Computed values

At the HSE06 level, Cd₄Hg₃S₆Se (#160) (P = 2 GPa) shows a calculated band gap of 0.71 eV. According to HSE06, ZrW2AlC2 (P63/mmc) has a calculated band gap of 0.00 eV. At the HSE12s level, Ca₂Au₂Ga (#12) shows a calculated band gap of 0.00 eV. According to OFR2, Sn₃S₂Se₄ (#156) has a calculated band gap of 0.81 eV. Experiment gives Ag2CO3 (P21/m) a band gap of 2.5 eV (monoclinic). According to HSE06, monoclinic Ag₂CO₃ has a calculated band gap of 1.90 eV. According to DD-r2SCANH+SOC, ordered K₀.₂Na₀.₈Cl (#166) has a calculated band gap of 8.67 eV. At the r2SCAN+rVV10 level, TiF2 (R3m) shows a calculated band gap of 1.52 eV. At the LDA level, LaBN₂ (#166) ((10-10) plane strained biaxially by -1.5%) shows a calculated band gap of 2.52 eV. According to HSE06, Ba₂CoGa (#160) (lattice parameters set to Ba₂PtGa values) has a calculated band gap of 0.00 eV. According to HISS, AuSiP2 (P-4m2) has a calculated band gap of 0.00 eV. At the rMS-RPBEl level, TaNbW₃ (#107) shows a calculated band gap of 0.00 eV. At the sX-LDA level, MgC₂ (#136) shows a calculated band gap of 3.40 eV. At the B3LYP level, RbKO (#131) shows a calculated band gap of 3.09 eV. According to TASK, AgAuCuSbTe₄ (#16) has a calculated band gap of 0.00 eV. According to HSE06, Sc₂PbGe (#6) has a calculated band gap of 0.00 eV. Experiment gives unstrained BaCu2GeSe4 (trigonal, P31) a band gap of 1.88 eV (single crystal). According to rev-vdW-DF2, BaCu₂GeSe₄ (#23) (biaxially strained by +1.5% in the (001) plane, cell otherwise fixed) (remark: doubtful: the gap is so narrow that the bands may be crossed or inverted) has a calculated band gap of 0.04 eV. At the r2SCAN level, SrCaTi2O6 (Imm2) shows a calculated band gap of 2.59 eV. At the HSE06 level, Li₅In₄ (#164) shows a calculated band gap of 0.00 eV. According to DD-RSH-CAM, ordered Mg₀.₅Cd₀.₂₅Zn₀.₂₅Te (#8) (uniaxial [010] strain of +0.75%) has a calculated band gap of 2.72 eV. At the PBEsol level, Ga₂SbSe (#166) shows a calculated band gap of 0.00 eV. Experimentally, ZrO2 (P21/c) has a band gap of 5.5 eV. According to evGW@r2SCAN, orthorhombic-I ZrO₂ has a calculated band gap of 5.70 eV. According to mTASK, SrCaPCl (#156) has a calculated band gap of 3.56 eV. According to HSE06, CaHfN₂ (#122) has a calculated band gap of 3.54 eV. According to r2SCAN, ScSn₃C₃N (#6) (lattice parameters set to GaSn₃C₃N values) has a calculated band gap of 1.89 eV. At the rev-vdW-DF2 level, BAl2N3 (Cc) (+2% biaxial strain in the (100) plane, other dimensions held) shows a calculated band gap of 2.96 eV. At the evGW0@r2SCAN level, CaTlInBr3Cl (Cm) shows a calculated band gap of 4.78 eV. According to LDA, CdSiF6 (R-3) (-2% biaxial strain in the (10-10) plane) has a calculated band gap of 4.84 eV. At the HSE06 level, ordered Mg₀.₆Cd₀.₄O (#166) (lattice parameters set to Mg₃Zn₂O₅ values) shows a calculated band gap of 4.00 eV. At the PBEsol0 level, BaCN₂ (#166) shows a calculated band gap of 4.73 eV. At the HSE06 level, HfCuNiAl (#216) shows a calculated band gap of 0.00 eV. At the HSE12s level, AuRhO2 (P63/mmc) shows a calculated band gap of 2.00 eV. According to PBEsol+D3(BJ), KHClI (#6) (P = 4 GPa) has a calculated band gap of 3.39 eV.